{"formula": "MnCrAsF", "sg": "Pmmn", "xc": "r2SCAN+rVV10", "remark": "the magnetic order is undecided", "highest magnetic moment on any atom [μ_B]": 4.35, "saturation magnetisation μ_0M_s [T]": 0.02, "magnitude of the spin polarization at the Fermi level [%]": 3, "energy advantage of parallel spin alignment over the best alternative arrangement [meV per magnetic atom]": -88}
{"formula": "Mn2CoGa", "sg": "Imm2", "xc": "DFT (r2SCAN)", "remark": "the magnetic order is undecided", "highest magnetic moment on any atom [μ_B]": 3.53, "saturation magnetisation μ_0M_s [T]": 0.00, "magnitude of the spin polarization at the Fermi level [%]": 0.00, "energy advantage of parallel spin alignment over the best alternative arrangement [meV per magnetic atom]": -98, "experimental value": "Mn2CoGa (F-43m): saturation moment per atom = 0.5125 μB (polycrystal, 5 K, SQUID VSM magnetisation)"}
{"formula": "VTaC2", "sg": "R-3m", "xc": "DFT (r2SCAN)", "highest magnetic moment on any atom [μ_B]": 0.57, "saturation magnetisation μ_0M_s [T]": 0.00, "magnitude of the spin polarization at the Fermi level [%]": 0.00, "energy advantage of parallel spin alignment over the best alternative arrangement [meV per magnetic atom]": -11}
{"formula": "MnW4Si2", "sg": "Cmme", "xc": "DFT (r2SCAN)", "remark": "the magnetic order is undecided", "highest magnetic moment on any atom [μ_B]": 1.92, "saturation magnetisation μ_0M_s [T]": 0.00, "magnitude of the spin polarization at the Fermi level [%]": 0.00, "energy advantage of parallel spin alignment over the best alternative arrangement [meV per magnetic atom]": -1}
{"formula": "BaLaCu2O4", "sg": "Pmma", "xc": "PBE0", "highest magnetic moment on any atom [μ_B]": 0.68, "saturation magnetisation μ_0M_s [T]": 0.00, "energy advantage of parallel spin alignment over the best alternative arrangement [meV per magnetic atom]": -188}
{"formula": "Fe18O29H4", "sg": "C2", "xc": "r2SCAN+U+rVV10", "highest magnetic moment on any atom [μ_B]": 3.91, "saturation magnetisation μ_0M_s [T]": 0.00, "energy advantage of parallel spin alignment over the best alternative arrangement [meV per magnetic atom]": -254}
{"formula": "In2MgSr2N4", "sg": "C2/m", "xc": "DFT (r2SCAN)", "highest magnetic moment on any atom [μ_B]": 0.20, "saturation magnetisation μ_0M_s [T]": 0.00, "energy advantage of parallel spin alignment over the best alternative arrangement [meV per magnetic atom]": -212}
{"formula": "OsTm5Te4", "sg": "I4/m", "xc": "r2SCAN+rVV10", "remark": "4f moments left out; the magnetic order is undecided", "highest magnetic moment on any atom [μ_B]": 0.06, "saturation magnetisation μ_0M_s [T]": 0.04, "magnitude of the spin polarization at the Fermi level [%]": 87}
{"formula": "TiGeNbTe4", "sg": "R3m", "xc": "r2SCAN+rVV10", "remark": "the magnetic order is undecided", "highest magnetic moment on any atom [μ_B]": 0.38, "saturation magnetisation μ_0M_s [T]": 0.06, "magnitude of the spin polarization at the Fermi level [%]": 10, "energy advantage of parallel spin alignment over the best alternative arrangement [meV per magnetic atom]": 1}
{"formula": "RuAuCa2O6", "sg": "Imma", "xc": "LAK", "remark": "the magnetic order is undecided", "highest magnetic moment on any atom [μ_B]": 1.61, "saturation magnetisation μ_0M_s [T]": 0.26, "energy advantage of parallel spin alignment over the best alternative arrangement [meV per magnetic atom]": -5}
{"formula": "Ni4Fe3MgSb4", "sg": "P-43m", "xc": "DFT (r2SCAN)", "highest magnetic moment on any atom [μ_B]": 3.32, "saturation magnetisation μ_0M_s [T]": 0.00, "magnitude of the spin polarization at the Fermi level [%]": 0.00, "energy advantage of parallel spin alignment over the best alternative arrangement [meV per magnetic atom]": -23}
{"formula": "Al3Pt4Co", "sg": "I4/mmm", "xc": "DFT (r2SCAN)", "highest magnetic moment on any atom [μ_B]": 1.87, "saturation magnetisation μ_0M_s [T]": 0.00, "magnitude of the spin polarization at the Fermi level [%]": 0.00, "energy advantage of parallel spin alignment over the best alternative arrangement [meV per magnetic atom]": -123}
{"formula": "AgRuV2", "sg": "P4/mmm", "xc": "DFT (r2SCAN)", "highest magnetic moment on any atom [μ_B]": 1.66, "saturation magnetisation μ_0M_s [T]": 0.00, "magnitude of the spin polarization at the Fermi level [%]": 0.00, "energy advantage of parallel spin alignment over the best alternative arrangement [meV per magnetic atom]": -17}
{"formula": "TaNb4Fe4Ge4", "sg": "I4/m", "xc": "DFT (r2SCAN)", "remark": "the magnetic order is undecided", "highest magnetic moment on any atom [μ_B]": 2.76, "saturation magnetisation μ_0M_s [T]": 0.64, "magnitude of the spin polarization at the Fermi level [%]": 4, "energy advantage of parallel spin alignment over the best alternative arrangement [meV per magnetic atom]": 3}
{"formula": "FeMnCuO3", "sg": "P21/m", "xc": "DFT (r2SCAN)", "highest magnetic moment on any atom [μ_B]": 3.90, "saturation magnetisation μ_0M_s [T]": 0.00, "energy advantage of parallel spin alignment over the best alternative arrangement [meV per magnetic atom]": -164}
{"formula": "Al15FeC12", "sg": "R3m", "xc": "DFT (r2SCAN)", "highest magnetic moment on any atom [μ_B]": 3.28, "saturation magnetisation μ_0M_s [T]": 0.00, "energy advantage of parallel spin alignment over the best alternative arrangement [meV per magnetic atom]": -70}